Ga5AlN6 (P3m1) was studied in PBE, where its atomic volume equals 11.6 Å3/atom.
Experiment gives unstrained ZnGeP2 (I-42d) a volume of 20.05 Å³/atom (diffraction). chalcopyrite zinc germanium phosphide (I-42d) (uniaxial strain ∥ [001]: +1%) was studied in WC, where its atomic volume equals 19.9 Å3/atom.
Within PBE, Zr2NbN3 (C2/m) is found to have an atomic volume of 11.7 Å3/atom.
When SiPd (Pnma) is measured, the volume is 14.51 Å³/atom (diffraction). Within PBE, SiPd (F-43m) is found to have an atomic volume of 20.4 Å3/atom.